Simulation summary

Within DFT (r2SCAN), tetragonal Al4NiSrSi2 [P4/mmm] is found to have a shear modulus of 62.1 GPa, a Young's modulus of 152 GPa, a Poisson ratio of 0.22, a density of 3.65 g/cm³, a hydrostatic bulk modulus of 91.5 GPa and a universal anisotropy index of 0.04.
Within DFT (r2SCAN), ScAgZnAl [F-43m] is found to have a shear modulus of 39.8 GPa, a Young's modulus of 105 GPa, a Poisson ratio of 0.32, a density of 6.02 g/cm³, a hydrostatic bulk modulus of 99.9 GPa and a universal anisotropy index of 1.9.
La2Zn4Ga3Al [P-4m2] was studied in DFT (r2SCAN), where its shear modulus equals 51.0 GPa, its Young's modulus equals 126 GPa, its Poisson ratio equals 0.24, its density equals 6.60 g/cm³, its hydrostatic bulk modulus equals 79.8 GPa and its universal anisotropy index equals 0.51.
In the lab, AlFe3 (Fm-3m) shows a Young's modulus of 141 GPa, a density of 6.7 g/cm³ and a bulk modulus of 144 GPa (single crystal, single-crystal elastic constants). tetragonal AlFe3 [I4/mmm] was studied in DFT (r2SCAN), where its shear modulus equals 57.6 GPa, its Young's modulus equals 153 GPa, its Poisson ratio equals 0.33, its density equals 6.64 g/cm³, its hydrostatic bulk modulus equals 153 GPa and its universal anisotropy index equals 5.7.
tetragonal GaZrHf2 [P4/mmm] was studied in DFT (r2SCAN), where its shear modulus equals 62.6 GPa, its Young's modulus equals 158 GPa, its Poisson ratio equals 0.26, its density equals 10.7 g/cm³, its hydrostatic bulk modulus equals 111 GPa and its universal anisotropy index equals 0.59.
In experiments on HoO3H3 (P63/m), the density is 6.02 g/cm³. Within DFT (r2SCAN), hexagonal HoO3H3 [P63/m] is found to have a shear modulus of 37.6 GPa, a Young's modulus of 98.6 GPa, a Poisson ratio of 0.31, a density of 6.09 g/cm³, a hydrostatic bulk modulus of 84.9 GPa and a universal anisotropy index of 0.20.
Y3Mg3Ir2Pt [P-62m] was studied in DFT (r2SCAN), where its shear modulus equals 35.9 GPa, its Young's modulus equals 95.7 GPa, its Poisson ratio equals 0.33, its density equals 8.21 g/cm³, its hydrostatic bulk modulus equals 96.5 GPa and its universal anisotropy index equals 0.31.
Within DFT (r2SCAN), orthorhombic CuPrGe2 [Cmcm] is found to have a shear modulus of 47.6 GPa, a Young's modulus of 122 GPa, a Poisson ratio of 0.28, a density of 7.42 g/cm³, a hydrostatic bulk modulus of 91.1 GPa and a universal anisotropy index of 0.28.
Within DFT (r2SCAN), monoclinic SnAlHf2 [P21/m] is found to have a shear modulus of 47.1 GPa, a Young's modulus of 124 GPa, a Poisson ratio of 0.32, a density of 10.1 g/cm³, a hydrostatic bulk modulus of 111 GPa and a universal anisotropy index of 2.6.
MnBO3 [P-1] was studied in r²SCAN+U, where its shear modulus equals 80.5 GPa, its Young's modulus equals 208 GPa, its Poisson ratio equals 0.29, its density equals 4.14 g/cm³, its hydrostatic bulk modulus equals 155 GPa and its universal anisotropy index equals 0.73.
Within r²SCAN+rVV10, tetragonal InMnAg2Se4 [I-4] is found to have a shear modulus of 8.0 GPa, a Young's modulus of 22.8 GPa, a Poisson ratio of 0.43, a density of 5.59 g/cm³, a hydrostatic bulk modulus of 54.9 GPa and a universal anisotropy index of 1.7.
La4ScIn5 [P4/mmm] was studied in DFT (r2SCAN), where its shear modulus equals 24.6 GPa, its Young's modulus equals 64.1 GPa, its Poisson ratio equals 0.30, its density equals 6.69 g/cm³, its hydrostatic bulk modulus equals 53.5 GPa and its universal anisotropy index equals 2.5.
When SnMnF6 (R-3) is measured, the density is 3.98 g/cm³ (LiSbF6 type, pycnometry). Within r²SCAN+U, rhombohedral SnMnF6 [R-3] is found to have a shear modulus of 20.4 GPa, a Young's modulus of 43.3 GPa, a Poisson ratio of 0.06, a density of 4.13 g/cm³, a hydrostatic bulk modulus of 11.9 GPa and a universal anisotropy index of 5.5.
SrGeS2 [Pm] was studied in DFT (r2SCAN), where its shear modulus equals 29.2 GPa, its Young's modulus equals 72.7 GPa, its Poisson ratio equals 0.25, its density equals 3.96 g/cm³, its hydrostatic bulk modulus equals 47.1 GPa and its universal anisotropy index equals 0.61.
Ag6GeO4(SeO4) [I41/amd] was studied in DFT (r2SCAN), where its shear modulus equals 22.3 GPa, its Young's modulus equals 61.0 GPa, its Poisson ratio equals 0.37, its density equals 6.70 g/cm³, its hydrostatic bulk modulus equals 76.4 GPa and its universal anisotropy index equals 0.25.
When K4UO11C3 (C2/c) is measured, the density is 3.531 g/cm³ (agricolaite, calculated from X-ray cell, X-ray density). monoclinic K4UO11C3 [C2/c] was studied in DFT (r2SCAN), where its shear modulus equals 15.7 GPa, its Young's modulus equals 40.5 GPa, its Poisson ratio equals 0.29, its density equals 3.51 g/cm³, its hydrostatic bulk modulus equals 31.7 GPa and its universal anisotropy index equals 0.60.
When CaPo (Fm-3m) is measured, the density is 6.04 g/cm³ (halite type). B1 CaPo was studied in r²SCAN+rVV10, where its shear modulus equals 23.9 GPa, its Young's modulus equals 59.0 GPa, its Poisson ratio equals 0.23, its density equals 6.02 g/cm³, its hydrostatic bulk modulus equals 36.9 GPa and its universal anisotropy index equals 0.60.
Within DFT (r2SCAN), orthorhombic Sn3Rh5 [Cmmm] is found to have a shear modulus of 81.0 GPa, a Young's modulus of 213 GPa, a Poisson ratio of 0.32, a density of 11.3 g/cm³, a hydrostatic bulk modulus of 192 GPa and a universal anisotropy index of 0.13.
Y3Mg2In [P-3m1] was studied in DFT (r2SCAN), where its shear modulus equals 31.6 GPa, its Young's modulus equals 78.7 GPa, its Poisson ratio equals 0.24, its density equals 4.40 g/cm³, its hydrostatic bulk modulus equals 51.2 GPa and its universal anisotropy index equals 2.4.
Within DFT (r2SCAN), G-phase Ni16Mg6Si7 is found to have a shear modulus of 84.9 GPa, a Young's modulus of 218 GPa, a Poisson ratio of 0.28, a density of 6.05 g/cm³, a hydrostatic bulk modulus of 166 GPa and a universal anisotropy index of 0.04.
monoclinic GeOSe [P21/c] was studied in r²SCAN+rVV10, where its shear modulus equals 13.7 GPa, its Young's modulus equals 33.6 GPa, its Poisson ratio equals 0.22, its density equals 4.27 g/cm³, its hydrostatic bulk modulus equals 14.9 GPa and its universal anisotropy index equals 2.8.
hexagonal Zn2Pd3Ba [P6/mmm] was studied in DFT (r2SCAN), where its shear modulus equals 44.5 GPa, its Young's modulus equals 116 GPa, its Poisson ratio equals 0.30, its density equals 8.58 g/cm³, its hydrostatic bulk modulus equals 96.7 GPa and its universal anisotropy index equals 0.04.
Within DFT (r2SCAN), triclinic Cu2PO4 [P-1] is found to have a shear modulus of 38.5 GPa, a Young's modulus of 100 GPa, a Poisson ratio of 0.30, a density of 4.53 g/cm³, a hydrostatic bulk modulus of 75.9 GPa and a universal anisotropy index of 2.0.
TiWCr4 [F-43m] was studied in DFT (r2SCAN), where its shear modulus equals 82.4 GPa, its Young's modulus equals 223 GPa, its Poisson ratio equals 0.35, its density equals 9.35 g/cm³, its hydrostatic bulk modulus equals 256 GPa and its universal anisotropy index equals 0.18.